{"formula": "AgVO3", "sg": "I-4, no. 82", "expt.": "AgVO3 (C2/c): volume = 14.08 Å³/atom (diffraction)", "xc": "PBE", "volume [Å³ per atom]": 22.4}